Calculated properties

Crystal	Space group	Method	Bulk modulus [GPa]	expt.
AlGaSc2N4	Cm, no. 8	PET-OMat-S (machine-learned potential)	198	-
rhodochrosite (MnCO3)	R-3c, no. 167	r²SCAN	112	bulk modulus = 108 GPa (compression equation of state)
GeTe	P6_3/mmc, no. 194	WC	56	GeTe (R3m): bulk modulus = 49.9 GPa
NbCuO3	Cc, no. 9	MACE-MPA-0+D3(BJ) (machine-learned potential)	165	-
GaSc2N3	Immm, no. 71	PBE	196	-
Al3Cu	P-3m1, no. 164	PBEsol	96	-
cubic MoSrO3	Pm-3m, no. 221	PET-OMat-S (machine-learned potential)	152	-
C	Fd-3m, no. 227	Tersoff (force field)	446	bulk modulus = 443 GPa (diamond)